First-principles data

RbCuF$_5$ (P4/mmm, No. 123) by DFT-r2SCAN => mean atomic volume 16.4 Å³/atom
Ti$_2$Co$_5$BeB$_2$ (P4/mbm, No. 127) by DFT-r2SCAN => mean atomic volume 9.9 Å³/atom
CsPr(CO3)2 (P-1) by r²SCAN+rVV10 => mean atomic volume 14.7 Å³/atom; vs measured: volume = 14.95 Å³/atom (diffraction)
Hf$_7$IrPd$_{16}$Sn$_8$ (Fm-3m, No. 225) by DFT-r2SCAN => mean atomic volume 17.4 Å³/atom
LiRu3Al4 (Pmmm) by DFT-r2SCAN => mean atomic volume 13.4 Å³/atom
Ca$_2$MgBi$_2$ (Cmc2$_1$, No. 36) by r²SCAN+rVV10 => mean atomic volume 31.0 Å³/atom
HoPdGa$_2$ (Cmcm, No. 63) by DFT-r2SCAN => mean atomic volume 18.0 Å³/atom
Na$_3$SI (Pnma, No. 62) by r²SCAN+rVV10 => mean atomic volume 28.4 Å³/atom
Sc$_8$CS$_4$ (R-3m, No. 166) by DFT-r2SCAN => mean atomic volume 19.0 Å³/atom
Cs$_2$Mn$_3$S$_4$ (Ibam, No. 72) by r²SCAN+rVV10 => mean atomic volume 25.8 Å³/atom; vs measured: volume = 26.86 Å³/atom (diffraction)
Na$_3$GeTe$_3$ (P2$_1$/c, No. 14) by r²SCAN+rVV10 => mean atomic volume 31.1 Å³/atom
I4 Na1 Y1 (P2/m) by DFT-r2SCAN => mean atomic volume 41.8 Å³/atom